{"compound": "Al4N2PSb", "space_group": "Amm2", "method": "PET-MAD-S 1.6 (machine-learned potential)", "remark": "doubtful: it relaxed to a cell whose proportions differ from the given one's by over 8%", "formation energy per atom [eV atom⁻¹]": -0.6}
{"compound": "monoclinic C18H12", "space_group": "C2/c", "method": "r2SCAN+D3(BJ)", "directional harmonic mean hole mass ⟨1/mh*⟩⁻¹ [mₑ]": 1.888}
{"compound": "cubic Tm3PbC", "space_group": "Pm-3m", "method": "r2SCAN meta-GGA", "net magnetic moment μ [μB/atom]": 1.0}
{"compound": "triclinic ordered Cd0.5Hg0.5Te0.75S0.25", "space_group": "P1", "method": "DFT (PBEsol)", "remark": "doubtful: it relaxed to a cell whose proportions differ from the given one's by over 8%", "VRH shear modulus G [GPa]": 14.03, "Hill Young's modulus EH [GPa]": 38.15, "Poisson's ratio (Hill)": 0.359, "longitudinal wave velocity of the polycrystalline aggregate [km/s]": 3.071, "transverse elastic wave velocity in the polycrystal [km/s]": 1.439, "elastic Debye temperature θD [K]": 152.1}
{"compound": "cubic ordered Ga0.25Al0.75As", "space_group": "P-43m", "method": "DFT (PBEsol)", "average electron effective mass [mₑ]": 0.14}
{"compound": "tetragonal Ni5GaP", "space_group": "P4/mmm", "system": "under biaxial strain of -1% in the (100) plane", "method": "HSE03", "density of states within about 0.2 eV of the Fermi energy [states/eV per atom]": 0.107, "energy difference ΔE with respect to the unstrained lattice [meV atom⁻¹]": 2.158, "mean in-plane stress σ∥ (positive = tensile) [GPa]": -3.115}
{"compound": "ordered In0.5Ga0.5S0.5Se0.5", "system": "two-dimensional structure", "method": "HSE06@PBE", "EA [eV]": 3.4}
{"compound": "hexagonal ordered GaSe0.75S0.25", "space_group": "P63mc", "method": "r2SCAN+D3(BJ)", "computed minimum direct band gap [eV]": 1.549}
{"compound": "triclinic C4H6N2Te4", "space_group": "P-1", "system": "external pressure of 1 GPa", "method": "r2SCAN+D3(BJ)-ATM", "V/N [Å³ per atom]": 15}
{"compound": "triclinic SnC2N2Se2", "space_group": "P-1", "system": "external pressure of 2 GPa", "method": "r2SCAN+rVV10", "average electron effective mass [mₑ]": 1.29}
{"compound": "L12 AgCu3", "method": "SevenNet-l3i5 (machine-learned potential)", "bulk modulus B [GPa]": 128}
{"compound": "trigonal As2WTe3", "space_group": "P-3m1", "system": "constrained to the As2SbTe3 lattice", "method": "r2SCAN+rVV10", "mean nearest-neighbour (NN) spacing [angstrom]": 2.807, "mean distance between the tungsten site and the 3 closest atoms [angstrom]": 2.618}
{"compound": "tetragonal PdCoAu6", "space_group": "I4/mmm", "method": "DFT (PBEsol)", "formation energy per atom [eV atom⁻¹]": 0.1}
{"compound": "UAu2", "space_group": "Cmmm", "system": "+1% biaxial strain in the (001) plane", "method": "HSE06 hybrid DFT", "remark": "doubtful: the result may have an error that comes from the set-up or the analysis", "maximum atom-resolved spin moment [μ_B]": 2.524, "experiment": "unstrained UAu2 (P6/mmm): ordered moment 1 μB (for U, 2 K, magnetometry and neutron diffraction)"}
{"compound": "beta-indium monoselenide", "space_group": "P63/mmc", "system": "+1% strain applied along the [0001] axis", "method": "rVV10", "remark": "doubtful: the gap is so narrow that the bands may be crossed or inverted", "computed minimum direct band gap [eV]": 0.041, "experiment": "unstrained InSe (P63/mmc): band gap 1.34 eV (single crystal, 17 K, optical absorption edge)"}
{"compound": "orthorhombic Zr2PdSi2", "space_group": "Immm", "system": "external pressure of 6 GPa", "method": "DFT (PBEsol)", "density of states within about 0.2 eV of the Fermi energy [states/eV per atom]": 0.604}
{"compound": "tetragonal sodium lanthanum oxide", "space_group": "I41/amd", "method": "HSE06 hybrid DFT", "computed minimum direct band gap [eV]": 4.649}
{"compound": "trigonal Sn2Sb2Te5", "space_group": "P-3m1", "method": "DFT-LDA", "remark": "doubtful: the gap is so narrow that the bands may be inverted", "directional harmonic mean hole mass ⟨1/mh*⟩⁻¹ [mₑ]": 0.108}
{"compound": "tetragonal ordered Cd0.25Hg0.75Te", "space_group": "I-42m", "system": "(100) biaxial strain, ε∥ = +2%, ε⊥ = 0", "method": "Stillinger-Weber (force field)", "energy difference ΔE with respect to the unstrained lattice [meV atom⁻¹]": 7.558, "mean in-plane stress σ∥ (positive = tensile) [GPa]": 1.729}
{"compound": "Sc2TiNbGe2", "space_group": "P-4m2", "system": "-1.5% biaxial strain in the (001) plane", "method": "r2SCAN meta-GGA", "V/N [Å³ per atom]": 18}
{"compound": "LiO2Cl", "space_group": "Cmcm", "method": "vdW-DF2", "elastic Debye temperature θD [K]": 350.0}
{"compound": "Sr2HfMoO6", "space_group": "Fm-3m", "method": "r2SCAN+rVV10", "remark": "doubtful: it includes the strain energy of another functional's geometry", "formation energy per atom [eV atom⁻¹]": -3.2}
{"compound": "monoclinic AuPSe2", "space_group": "Pm", "method": "rev-vdW-DF2", "density of states within about 0.2 eV of the Fermi energy [states/eV per atom]": 0.158, "average Fermi velocity [10⁵ m/s]": 2.970}
{"compound": "tetragonal CoAuCu2In8", "space_group": "I4/mmm", "method": "AM05", "remark": "doubtful: it includes the strain energy of another functional's geometry", "formation energy per atom [eV atom⁻¹]": 0.0}
{"compound": "rhombohedral MgMnF6", "space_group": "R-3", "system": "external pressure of 10 GPa", "method": "TASK", "net magnetic moment μ [μB/atom]": 0.4}
{"compound": "monoclinic CaOF", "space_group": "C2/m", "method": "AM05", "V/N [Å³ per atom]": 13}
{"compound": "tetragonal Hf5Co4Ge", "space_group": "P4/mmm", "method": "r2SCAN meta-GGA", "density of states within about 0.2 eV of the Fermi energy [states/eV per atom]": 0.488, "DOS spin polarization near EF [%]": 19.59, "maximum atom-resolved spin moment [μ_B]": 1.276}
{"compound": "rhombohedral Ga4B3P7", "space_group": "R3", "method": "MACE-MPA-0 (machine-learned potential)", "remark": "without LO-TO splitting", "ω_max(Γ) [cm⁻¹]": 498}
{"compound": "monoclinic Zn2Sb2O7", "space_group": "C2/m", "system": "+2.4% strain along the [001] axis, no transverse cell relaxation", "method": "DFT (PBEsol)", "computed minimum direct band gap [eV]": 1.717}
{"compound": "monoclinic CuNbS3", "space_group": "P21/m", "method": "r2SCAN+D3(BJ)", "reflectance (589 nm) [%]": 43.28, "index of refraction at 589 nm": 4.106, "extinction coefficient at 589 nm": 1.699, "index of refraction at 193 nm": 1.875, "extinction coefficient at 193 nm": 2.000}
{"compound": "orthorhombic ScHSSe", "space_group": "Cmc21", "method": "rev-vdW-DF2", "extinction coefficient at 193 nm": 1.151}
{"compound": "orthorhombic NiAg4", "space_group": "Immm", "method": "DFT (PBEsol)", "V/N [Å³ per atom]": 15}